formula & space group & case & experiment & method & remark & result \\
\hline
BiSb & R3m & - & - & HSE06+D3 & - & computed bandgap 0.00 eV \\
AcMg₂Cu & No. 63 & (130) slab & - & r2SCAN & - & E_vac − E_F 3.33 eV \\
AgSn₂As₃ & No. 9 & - & - & r2SCAN+rVV10 & - & net magnetic moment μ 0.00 μ_B/atom \\
MoMn2B4 & Immm & - & - & r2SCAN & - & crystallographic density D_x 6.92 g/cm^3; formation energy with respect to competing phases 12 meV per atom; atomisation energy per atom 5.71 eV atom⁻¹; DOS at the Fermi level 0.32 per eV per atom \\
Sc₃HfO & No. 123 & - & - & Meep, on r2SCAN & - & extinction ratio of the wire-grid polarizer at 193 nm 11.1 dB; wire-grid pass-axis transmission (193 nm) 23 % \\
La₆WO₁₂ & No. 148 & - & - & Boltzmann equation in the hybrid HSE06 & - & fractional contribution of the wave-like channel to κ_ph at room temperature (BTE, HSE06 force constants) 15.00 %; HSE06 Boltzmann-transport lattice thermal conductivity anisotropy (highest/lowest direction) at room temperature 1.19; smallest principal value of the HSE06 BTE lattice thermal conductivity tensor at room temperature 2.82 W/mK; HSE06-BTE average phonon linewidth normalized by frequency at room temperature 3.10 %; average lattice thermal conductivity at room temperature (HSE06) 3 W/mK \\
Sb₃AsTe₆ & No. 160 & - & - & HSE06 & - & computed bandgap 0.45 eV \\
nickel pyrovanadate & No. 14 & - & - & HSE06 & without scattering by spins & κ_ph(300 K) along a from HSE06 Boltzmann transport calculations 6.15 W/mK; κ_L along b at room temperature (BTE, HSE06) 7.55 W/mK; component of the lattice thermal conductivity tensor along c at room temperature (DFT-HSE06, BTE) 6.65 W/mK; directionally averaged lattice thermal conductivity κ_L of the isotopically pure crystal at room temperature from the HSE06 phonon BTE 6.88 W/mK; highest principal lattice thermal conductivity at room temperature from the Peierls–Boltzmann equation with the HSE06 hybrid functional 7.55 W/mK \\
Ni₇Zn₆Ge₂ & No. 227 & (331) slab, NM calculation & - & r2SCAN & - & specific surface energy 1.58 J m⁻² \\
LaHg₃ & No. 194 & - & - & r2SCAN & - & net magnetic moment μ 0.00 μ_B/atom \\
In2Si2O7 & C2/m & - & volume = 11.89 Å³/atom (300 K, diffraction) & PBE0 & - & atomic volume 12.0 Å3/atom \\
ZrNi4Pt & F-43m & (331) surface & - & r2SCAN & - & specific surface energy 2.47 J m⁻² \\
SnWO4 & Pnna & - & - & r2SCAN's bands fitted to HSE06's (with spin-orbit coupling) & - & input bandgap (HSE06+SOC) 2.05 eV \\
HgTiS₂ & No. 166 & gap: HSE06, wavelength: 288, period: 100, width: 30, height: 150 & - & r2SCAN+rVV10, with independent particles & - & real part of the film's complex refractive index at 288 nm 2.55; extinction coefficient k of the film at 288 nm 1.67 \\
ZnAlAsSe & R3m & (11-20) surface & - & r2SCAN & - & specific surface energy 0.64 J m⁻² \\
Cs₃Nd(PO₄)₂ & No. 11 & - & - & r2SCAN & - & atomic volume 17.1 Å3/atom \\
AlAsO3 & R-3 & - & - & r2SCAN+D4 & - & atomic volume 12.4 Å3/atom \\
RaSrTi₂O₆ & No. 123 & - & - & r2SCANh & - & atomic volume 12.5 Å3/atom \\
Zn₂VIO₇ & No. 7 & - & - & DD-RSH-CAM with spin-orbit coupling & - & computed bandgap 5.73 eV \\
Rh2WO6 & P42/mnm & - & - & HSE06 & - & atomic volume 10.7 Å3/atom \\
RuAl₂ & No. 139 & - & - & r2SCAN & - & atomic volume 13.7 Å3/atom \\
Zr5ZnSn3 & P63/mcm & (11-20) surface & - & r2SCAN & - & E_vac − E_F 4.18 eV \\
CuCd₂GaS₄ & No. 8 & - & - & r2SCAN & - & crystallographic density D_x 4.62 g/cm^3; formation energy with respect to competing phases 74 meV per atom; atomisation energy per atom 3.27 eV atom⁻¹ \\
tetragonal Mo5Si3 & I4/mcm & - & volume = 14.17 Å³/atom (diffraction) & r2SCAN & - & atomic volume 14.2 Å3/atom \\